Simulation summary

## MgScV2O6 (P1)
r²SCAN+U results
magnetic moment per atom: 0.3 μ_B/atom

## Gd6PdGaAl (Immm)
r²SCAN results
volume: 27 Å³ per atom

## BaMnF4 (Cmc21)
r²SCAN+U+rVV10 results
site magnetic moment (max.): 4.19 μB
μ_0M: 0.00 T
lowest energy among non-FM spin configurations, referenced to FM: -16 meV per magnetic atom
measured: ordered moment 4.8 μB (for Mn, neutron diffraction)

## HfCoSi (Pnma)
r²SCAN results
ΔE_f: -0.8 eV atom⁻¹

## RbMo3O6S2 (C2/m)
r²SCAN results
density ρ: 3.20 g cm⁻³
formation energy with respect to competing phases: 113 meV atom⁻¹
atomisation energy per atom: 5.16 eV atom⁻¹

## Ni2Te (R-3m)
LDA results
volume: 17 Å³ per atom

## Li5BiO5 (C2/m)
r²SCANh results
theoretical min. direct gap: 3.49 eV
density ρ: 4.70 g cm⁻³
formation energy with respect to competing phases: -2 meV atom⁻¹

## InTeI (P21/c)
r²SCAN+rVV10 results
ΔE_f: -0.5 eV atom⁻¹